orthorhombic Zn₂PCl (Pna2₁), (110) slab / DFT (r2SCAN) / E_surf: 0.43 J/m²
rhombohedral Ir₅Pd₂ (R-3m) / DFT (r2SCAN) / bulk modulus: 309 GPa
cubic perovskite BaMoO₃ (Pm-3m) / DFT (r2SCAN) / heat of formation: -2.64 eV/atom [lab value: formation enthalpy = -289 kcal/mol (298 K)]
trigonal LiScTe₂ (P-3m1), (10-13) slab / DFT (r2SCAN) / E_surf: 0.38 J/m²
tetragonal NaLiGa₂Te₄ (I-4) / r2SCAN+rVV10 / average volume per atom: 31.7 Å^3/atom
beta-TeO2 (Pbca) / HSE06+D3 / theoretical Eg: 3.34 eV [lab value: optical gap = 3.7 eV (optical absorption)]
orthorhombic K₂Pt₂V₂OS₇ (Pmn2₁) / r2SCAN+rVV10 / bulk modulus: 24 GPa
Mn2In2O7 (Fd-3m), (211) surface / DFT (r2SCAN) / ionization potential (IP): 5.75 eV